DFT results

| Crystal | Symmetry | Functional | Computed energy gap [eV] | lab value |
|---|---|---|---|---|
| molybdic anhydride | Pbcn, No. 60 | HSE06 | 2.69 | MoO3 (Pnma): band gap 2.8 eV (powder, diffuse reflectance) |